Calculated properties

Compound  Space group  Case  Method  Remark  Result  experimental value
GaF3  Pm-3m  -  PBEsol  -  unit-cell edge length a 3.821 Å; density 3.771 g/cm^3; average nearest-neighbor distance ⟨d_NN⟩ 1.911 Å; avg. distance from Ga to its 6 NNs 1.911 Å  GaF3 (rhombohedral, R-3c): density = 4.47 g/cm³
monoclinic ordered Sb2S1.5Te1.5  C2/m  -  SevenNet-l3i5 (machine-learned potential)  -  shear modulus (VRH average) 9.15 GPa; Young's modulus (Voigt–Reuss–Hill average) 22.55 GPa; highest zone-center phonon frequency of the computed cell 249.0 cm^-1  -
gamma-cuprous iodide  -  (110)-oriented surface, 4.2 Å thick  HSE06+D3(BJ)  -  calculated energy gap 3.28 eV  bulk CuI (F-43m): band gap = 3.12 eV
Fe2AlB2 MAB phase  -  C replacing B, doped with 25% carbon  PBEsol  -  unit-cell edge length a 2.836 Å; unit-cell parameter b 11.02 Å; c-axis length 2.817 Å; average distance from the dopant site to its 2 nearest neighbors 1.652 Å; change in average atomic volume -1.068 %  -
rhombohedral MgGeN2 (magnesium germanium nitride)  R3m  -  PET-OMat-S (machine-learned potential)  -  ΔH_f -0.43 eV/atom  -
rhombohedral BiSbSeTe2  R3m  sheet, 1L  PBE0@PBE  -  calculated smallest valence-to-conduction band gap at the same k-point 1.986 eV  -
rhombohedral Mg2GeSiO6  R3  Cu replacing Mg (site 2 of 2), 1/8 substitution  PBEsol+D3(BJ)  doubtful: it includes the strain energy of another functional's geometry  substitutional energy 5.60 eV  -
SnGeSe2  Pmc21  -  LDA  doubtful: it includes the strain energy of another functional's geometry  ΔH_f -0.27 eV/atom  -
MgSiN2  R3m  -  PBE+D3(BJ)  -  C44 55.31 GPa  -
monoclinic Ba2SrTi3O9  Pm  N replacing O (site 1 of 9), doped with 11.1% nitrogen  HSE06  -  calculated HOMO-LUMO gap 0.489 eV; total spin magnetic moment of the cell 1 μ_B; maximum site-projected spin moment 0.562 μ_B  -
W2SSe3  P2/m  sheet, 2 layers  PBE+D3(BJ)  -  electron affinity 3.55 eV  -
monoclinic Hf2ZrSe6  C2/m  sheet, 1L  PBE0@PBE  -  calculated smallest valence-to-conduction band gap at the same k-point 2.134 eV  -
BaPt2S3  P41212  neutral Pt vacancy, 24-atom cell, from the pure elements  SevenNet-l3i5+D3(BJ) (machine-learned potential)  -  formation enthalpy 1.54 eV  -
cubic ordered Cd0.75Zn0.25S  P-43m  Cu replacing Cd, 1/12 substitution  PBE+D3(BJ)  doubtful: it includes the strain energy of another functional's geometry  substitutional energy 1.69 eV  -
NiCO3  R-3c  neutral Ni vacancy, 40-atom cell  PBEsol  -  total spin magnetic moment of the cell 0.003 μ_B; maximum site-projected spin moment 1.535 μ_B  -
rhombohedral ZrBr (zirconium(I) bromide)  R-3m  -  PBEsol  doubtful: it includes the strain energy of another functional's geometry  ΔH_f -1.17 eV/atom  -